crystal; symmetry; system; functional; V/N [A^3/atom]; measured
trigonal Cd5ZnS3Se3; P3m1; -; LDA; 24.4; -
orthorhombic ordered LaMg1.5Cd2.5; Amm2; -; GGA-PBEsol; 25.1; -
alpha-Ge3N4; -; -; AM05; 12.8; -
stannite-type Cu2ZnSnS4; -; +0.8% strain applied along the [001] axis; GGA-PBEsol; 19.5; unstrained Cu2ZnSnS4 (I-4): volume 20.02 Å³/atom (293 K, diffraction)
orthorhombic ordered Sn0.5Si0.5O2; Cmmm; -; LDA; 9.7; -
orthorhombic ordered W0.5Mo1.5N; Imm2; +3% isotropic strain within the (001) plane; PET-OMat-S (machine-learned potential); 12.4; -
cubic Cu; Fm-3m; -; GGA-PBEsol; 11.3; volume 11.50 Å³/atom (diffraction)
InAl2Sb2As; P3m1; at 6 GPa; r²SCAN; 26.7; -
tetragonal ordered InP0.2As0.8; I-4; +2% isotropic strain within the (001) plane; r2SCAN+D3(BJ)-ATM; 28.1; -
trigonal ordered Hg0.5Zn0.5S; P3m1; under 2 GPa pressure; Stillinger-Weber (force field); 21.8; -
orthorhombic Hf3Co4Ni2Si6; F222; +1% isotropic strain within the (001) plane; GGA-PBEsol; 13.3; -
In2NP; P-4m2; -; LDA; 19.4; -